We ran DFT (PBEsol) on wurtzite beryllia and found that its volume is 7 Å3/atom. When it is measured, the volume is 6.90 Å³/atom (diffraction).
When BaAlGeH [P3m1] (at 4 GPa) is calculated with PBE+D3(BJ), the volume is 19 Å3/atom. In the lab, BaAlGeH (P3m1) at ambient pressure shows a volume of 21.32 Å³/atom (300 K, diffraction).
We ran DFT (PBEsol) on LaAg [R-3m] and found that its volume is 26 Å3/atom. When LaAg (Pm-3m) is measured, the volume is 26.58 Å³/atom (diffraction).
When trigonal NbZr<sub>2</sub>CN<sub>2</sub> [P3m1] is calculated with DFT (PBE), the volume is 12 Å3/atom.
We ran PET-OMAD-S (machine-learned potential) on rocksalt scandium mononitride (-1% uniaxial strain along [001]) and found that its volume is 11 Å3/atom. In experiments on unstrained ScN (Fm-3m), the volume is 10.94 Å³/atom (diffraction).
When rock-salt CaS [Fm-3m] (+2.4% uniaxial strain along [001]) is calculated with DFT (PBE), the volume is 24 Å3/atom. As measured, unstrained CaS (Fm-3m) has a volume of 23.03 Å³/atom (diffraction).
We ran DFT-LDA on B2 RuSc [Pm-3m] and found that its volume is 15 Å3/atom. Experiment gives it a volume of 16.43 Å³/atom (diffraction).
We ran SevenNet-0 (machine-learned potential) on PdTe2 [P-3m1] (at 2 GPa) and found that its volume is 25 Å3/atom. Measurements on PdTe2 (P-3m1) at ambient pressure find a volume of 23.90 Å³/atom (113 K, diffraction).